DFT results

Measurements on unstrained SrCl2 (Fm-3m) find a refractive index of 1.65 (at 589 nm). Measurements on unstrained SrCl2 (fluorite, Fm-3m) find an electronic permittivity of 2.72 (low temperature).
Q: What does DFT-PBE give for fluorite-type SrCl2 (Fm-3m) (+2.25% shear strain between [110] and [001])?
A: The lowest optical phonon at the zone centre (negative if imaginary) is 121.7 cm⁻¹, the mean electronic relative permittivity is 2.884 and the long-wavelength refractive index (mean over directions) is 1.698.

Task: estimate the DFT (r2SCAN) result for hcp Co (P63/mmc) (+3.6% biaxial strain in the (0001) plane, other dimensions held) (remark: doubtful: the result may have an error that comes from the set-up or the analysis).
Answer: lowest optical phonon at the zone centre (negative if imaginary) -326.6 cm⁻¹

Q: What does GFN1-xTB (tight binding) give for willemite-II Si3N4?
A: The lowest optical phonon at the zone centre (negative if imaginary) is 234.2 cm⁻¹.

Q: What does DFT-PBE give for orthorhombic CdZnSSe (Pmm2) (-0.8% axial strain in the [001] direction)?
A: The lowest optical phonon at the zone centre (negative if imaginary) is 60.11 cm⁻¹.

Task: estimate the DFT (r2SCAN) result for trigonal CaAl2Si2 (P-3m1) ((0001) biaxial strain, ε∥ = +3%, ε⊥ = 0).
Answer: lowest optical phonon at the zone centre (negative if imaginary) 113.7 cm⁻¹

Q: What does PET-OMAD-S (machine-learned potential) give for trigonal CaGaSiH (P3m1) (constrained to the CaGaGeH lattice)?
A: The lowest optical phonon at the zone centre (negative if imaginary) is 149.5 cm⁻¹.

Q: What does Tersoff (force field) give for 4H-Ge (ε_biax = -1.5% in the (0001) plane)?
A: The lowest optical phonon at the zone centre (negative if imaginary) is 77.37 cm⁻¹.

Task: estimate the MACE-MPA-0+D3(BJ) (machine-learned potential) result for monoclinic SiCl3 (C2/m).
Answer: lowest optical phonon at the zone centre (negative if imaginary) 34.08 cm⁻¹

In experiments on GaS (P63/mmc), the electronic permittivity is 7.2 (in the basal plane, at 295 K, by far-infrared transmission, on a single crystal). In experiments on unstrained GaS (P63/mmc), the refractive index is 2.715 (at 633 nm).
Task: estimate the PBE+D3(BJ) result for beta-GaS (P6_3/mmc) (+1.5% axial strain along [1-100] at fixed cross-section).
Answer: lowest optical phonon at the zone centre (negative if imaginary) 20.30 cm⁻¹, mean electronic relative permittivity 6.466 and long-wavelength refractive index (mean over directions) 2.543

Task: estimate the MACE-MPA-0 (machine-learned potential) result for monoclinic TiGe2O6 (C2).
Answer: lowest optical phonon at the zone centre (negative if imaginary) 72.32 cm⁻¹

Q: What does DFT-PBE give for orthorhombic K2PbO3 (Cmcm)?
A: The lowest optical phonon at the zone centre (negative if imaginary) is -106.5 cm⁻¹.

Task: estimate the PBE+D3(BJ) result for ZrTe2 (P-3m1).
Answer: lowest optical phonon at the zone centre (negative if imaginary) 101.1 cm⁻¹

Task: estimate the PET-OMat-S (machine-learned potential) result for cubic Al3O4 (Fd-3m).
Answer: lowest optical phonon at the zone centre (negative if imaginary) -50.43 cm⁻¹

Q: What does DFT-PBEsol give for L10 NiCu?
A: The lowest optical phonon at the zone centre (negative if imaginary) is 202.5 cm⁻¹.

Task: estimate the PET-OMAD-S (machine-learned potential) result for Ti3B2Si (P63/mmc).
Answer: lowest optical phonon at the zone centre (negative if imaginary) 91.42 cm⁻¹

Task: estimate the DFT (LDA) result for CaZnO2 (P3m1) (-1.5% biaxial strain in the (11-20) plane).
Answer: lowest optical phonon at the zone centre (negative if imaginary) 103.8 cm⁻¹, mean electronic relative permittivity 4.196 and long-wavelength refractive index (mean over directions) 2.049

Task: estimate the rev-vdW-DF2 result for orthorhombic BN (Fmm2) (at 3 GPa).
Answer: lowest optical phonon at the zone centre (negative if imaginary) 730.5 cm⁻¹

Q: What does PET-MAD-S 1.6 (machine-learned potential) give for tetragonal Zn2SSe (P-4m2)?
A: The lowest optical phonon at the zone centre (negative if imaginary) is 84.36 cm⁻¹.

Q: What does EAM (force field) give for purple plague (AuAl2) (-1.6% axial strain in the [001] direction)?
A: The lowest optical phonon at the zone centre (negative if imaginary) is 161.5 cm⁻¹.

Task: estimate the DFT-PBE result for CdSnSSe (P4/mmm).
Answer: lowest optical phonon at the zone centre (negative if imaginary) -35.69 cm⁻¹

Q: What does PET-OMAD-S (machine-learned potential) give for tetragonal WMoO6 (P4/mmm)?
A: The lowest optical phonon at the zone centre (negative if imaginary) is -289.8 cm⁻¹.

Task: estimate the MACE-MPA-0 (machine-learned potential) result for trigonal InGaAlP3 (P3m1).
Answer: lowest optical phonon at the zone centre (negative if imaginary) 61.02 cm⁻¹

Q: What does PET-OMat-S (machine-learned potential) give for cubic AlP (-4.5% axial strain along [110] at fixed cross-section)?
A: The lowest optical phonon at the zone centre (negative if imaginary) is 443.9 cm⁻¹.

Q: What does GFN1-xTB (tight binding) give for rhombohedral GeSi3 (R3m) (ε_biax = +2% in the (0001) plane)?
A: The lowest optical phonon at the zone centre (negative if imaginary) is 79.85 cm⁻¹.

Q: What does PET-MAD-S 1.6 (machine-learned potential) give for orthorhombic In2Sb2Se3Te3 (Imm2)?
A: The lowest optical phonon at the zone centre (negative if imaginary) is -69.82 cm⁻¹.

Task: estimate the GFN1-xTB (tight binding) result for cubic ScGa3N4 (Pm-3m) ((110) biaxial strain, ε∥ = +1.5%, ε⊥ = 0).
Answer: lowest optical phonon at the zone centre (negative if imaginary) 94.95 cm⁻¹

Q: What does DFT-PBEsol give for hexagonal Na6SbBi (P-6m2)?
A: The lowest optical phonon at the zone centre (negative if imaginary) is 39.19 cm⁻¹.

Q: What does DFT-PBE give for TaNbN2 (Pmm2)?
A: The lowest optical phonon at the zone centre (negative if imaginary) is 202.5 cm⁻¹.

Task: estimate the SevenNet-l3i5 (machine-learned potential) result for orthorhombic SnGe2O6 (C222).
Answer: lowest optical phonon at the zone centre (negative if imaginary) -112.6 cm⁻¹

Q: What does MACE-MPA-0 (machine-learned potential) give for orthorhombic Pd2GeSi (Pmc2_1)?
A: The lowest optical phonon at the zone centre (negative if imaginary) is 78.52 cm⁻¹.

Q: What does PET-MAD-S 1.6 (machine-learned potential) give for trigonal PbCdSSe (P3m1)?
A: The lowest optical phonon at the zone centre (negative if imaginary) is 12.38 cm⁻¹.

Task: estimate the PBE+D3(BJ)-ATM result for LiScS2 (R-3m).
Answer: lowest optical phonon at the zone centre (negative if imaginary) 199.3 cm⁻¹